Computed values

We ran optB86b-vdW on CdMgSn in P4/nmm, #129 and found that its electronic density of states near the Fermi level (within about 0.4 eV) is 0.381 states/eV per atom.
We ran DFT (LDA) on Ga3AlN2P2 in P3m1 (+0.75% uniaxial strain along [11-20]) and found that its calculated bandgap energy is 0.00 eV.
We ran PET-OMat-S (machine-learned potential) on rutile vanadium dioxide (uniaxial [110] strain of -1%) (remark: doubtful: it relaxed to a cell whose proportions differ from the given one's by over 8%) and found that its strain energy per atom is 1.251 meV per atom and its uniaxial stress (tension positive) is -4.017 GPa.
We ran DFT (r2SCAN) on Ba3Sc2Cu2O5S2 in I4/mmm, #139 (uniaxial [001] strain of -2.25%, laterally clamped) and found that its calculated bandgap energy is 1.98 eV. Experiment gives unstrained Ba3Sc2Cu2O5S2 (I4/mmm) a band gap of 3.27 eV (powder, diffuse reflectance).
When LaYTa2O8 in P2, #3 (biaxially strained by +2.4% in the (001) plane, cell otherwise fixed) is calculated with DFT-PBEsol, the static εr is 25.1.
We ran vdW-DF-C09 on Tl2TeCl2Br4 in I4/m and found that its conduction-band effective mass is 0.47 m0.
When CeZrPd2Sb2 in C2/m (+1.5% uniaxial strain along [11-20]) is calculated with DFT-PBEsol, the net spin moment is 0.00 μB/atom.
When Ba2ZrPbO6 in Fm-3m, #225 is calculated with PBE0, the calculated bandgap energy is 4.59 eV.
We ran hybrid DFT (HSE06) on HfSnO4 in Cmmm (at 9 GPa) and found that its volume per atom is 11.8 Å³/atom.
When MgLaAg2 in Fm-3m, #225 is calculated with hybrid DFT (HSE06), the electronic density of states near the Fermi level (within about 0.2 eV) is 0.801 states/eV per atom and the mean Fermi velocity ⟨vF⟩ is 5.127 10⁵ m/s.
When GaAlBAs3 in P3m1 (at 10 GPa) is calculated with DFT-PBEsol, the volume per atom is 17.8 Å³/atom.
When MgHgTe2 in Pmn21, #31 (at p = 2 GPa) is calculated with PET-MAD-S 1.6 (machine-learned potential) (remark: without LO-TO splitting), the top zone-centre optical mode is 283 1/cm.
We ran DFT-PBEsol on Ga2SeTe2 in Imm2, #44 and found that its bulk modulus B is 27 GPa. In experiments on Ga2SeTe2 (defect zincblende, semi-periodic 2D vacancy structures, F-43m), the bulk modulus is 40.5 GPa (powder, 300 K, high-pressure X-ray diffraction in diamond anvil cell).
We ran SOGGA11 on Ba2AuP in Fm-3m, #225 and found that its formation enthalpy is -0.84 eV atom⁻¹.
When Ga5AlN2P4 in P3m1, #156 is calculated with DFT-PBEsol, the bulk modulus B is 99 GPa.
When FeSi2 in Fm-3m (+1% biaxial strain in the (111) plane, other dimensions held) is calculated with DFT-PBEsol, the electronic density of states near the Fermi level (within about 0.2 eV) is 0.890 states/eV per atom, the mean Fermi velocity ⟨vF⟩ is 3.999 10⁵ m/s, the strain energy per atom is 3.076 meV per atom and the avg. in-plane stress (+ = tension) is 3.872 GPa.
We ran HISS on CoAgTe4 in P2/m, #10 (at p = 1 GPa) and found that its lowest ω_opt(Γ) (< 0 if imaginary) is 64.88 1/cm.
We ran HSE06+D3(BJ) on Hf2PtS4Se2 in P3m1, #156 and found that its calculated bandgap energy is 1.17 eV.
When MgZn2Se3 in Cmc21, #36 is calculated with DFT (r2SCAN) (remark: without LO-TO splitting), the top zone-centre optical mode is 282 1/cm.
When CsLaZnTe3 in Cmcm, #63 is calculated with DFT-PBEsol, the calculated bandgap energy is 1.51 eV. Experiment gives CsLaZnTe3 (Cmcm) a band gap of 2.12 eV (orthorhombic, approximate).
We ran SCAN+rVV10 on RbIn2TlSe4 in P-6m2 (-2% biaxial strain in the (10-10) plane) and found that its volume per atom is 26.9 Å³/atom.
We ran hybrid DFT (HSE06) on Ba3MgO in Pm-3m, #221 (biaxial ε∥ = -2%, (001) plane) and found that its calculated bandgap energy is 0.00 eV.
We ran DFT-PBEsol on NiBiIn4 in P4/mmm, #123 and found that its formation enthalpy is -0.03 eV atom⁻¹.
We ran hybrid DFT (HSE06) on SrV2PdO8 in P-3 and found that its calculated Eg^dir is 3.527 eV.